Computed values

Task: estimate the MACE-MPA-0 (machine-learned potential) result for CsBaClI2 (space group P4/mmm).
Answer: c44 2.40 GPa

Q: What does DFT (PBE) give for Zr3SrBa2O9 (space group Pmm2)?
A: The E_form is -3.3 eV atom⁻¹.

Task: estimate the r2SCAN meta-GGA result for sodium disilicate (space group Ccc2) (biaxial ε∥ = +0.5%, (001) plane).
Answer: theoretical minimum direct band gap 5.148 eV

Q: What does DFT (PBE) give for HfZr2O6 (space group P-3m1) (under 7.5 GPa)?
A: The mh* (harmonic average over directions) is 0.713 m₀.

Q: What does TPSS give for ordered GeS0.25Se1.75 (space group Pm)?
A: The average DOS within approximately ±0.4 eV of the Fermi level is 0.234 states/eV per atom.

Q: What does DFT (PBEsol) give for WGePbO6 (space group P2) (keeping the ZrGePbO6 lattice)?
A: The nearest-neighbor distance averaged over all atoms is 1.800 Å and the average W-site bond length (4 nearest neighbors) is 1.785 Å.

Task: estimate the DFT (PBEsol) result for NiCdCl4 (space group I-4) (keeping the CdZnCl4 lattice).
Answer: total magnetic moment per atom 0.3 μ_B/atom

Q: What does MACE-MPA-0 (machine-learned potential) give for AuCu2Zr (space group Fm-3m)?
A: The polycrystalline shear modulus in the Voigt-Reuss-Hill approximation is 41.63 GPa, the VRH Young's modulus is 113.4 GPa, the c11 is 151.5 GPa, the c12 is 130.4 GPa, the c44 is 94.05 GPa and the Poisson's ratio (Voigt–Reuss–Hill average) is 0.362.

Task: estimate the PBE+D3(BJ) result for ordered Mg0.5Zn0.5O (space group Pmn2_1).
Answer: electron effective mass 0.28 m₀

Q: What does PET-OMat-S (machine-learned potential) give for CuAl (space group P4/mmm) (-0.75% strain applied along the [110] axis)?
A: The lowest ω_opt(Γ) (< 0 if imaginary) is 209.4 1/cm.

Task: estimate the r2SCAN meta-GGA result for Mn3PF12 (space group Im-3m).
Answer: max. atomic spin moment ms 4.380 μ_B

Q: What does MACE-MPA-0 (machine-learned potential) give for Pb2ZrSnO6 (space group P4mm)?
A: The relative energy vs. the Pmm2 polymorph is -5.00 meV per atom.

Task: estimate the DFT (PBEsol) result for chalcopyrite TlCuSe2 (biaxial ε∥ = -2.25%, (110) plane).
Answer: relative change in the (110) interplanar spacing 2.164 %

Measurements on Fe2BiLaO6 (orthorhombic perovskite, Pnma) find a band gap of 2.17 eV (ceramic, UV-Vis-NIR diffuse reflectance).
Task: estimate the DFT-LDA result for Fe2BiLaO6 (space group R3).
Answer: theoretical energy gap 0.0 eV

Task: estimate the PET-OMat-S (machine-learned potential) result for IrPd2NiSi4 (space group Pm).
Answer: polycrystalline shear modulus in the Voigt-Reuss-Hill approximation 70.14 GPa and VRH Young's modulus 184.0 GPa

Task: estimate the PBE+U result for Ca8VGe2O14 (space group C2).
Answer: total magnetic moment per atom 0.0 μ_B/atom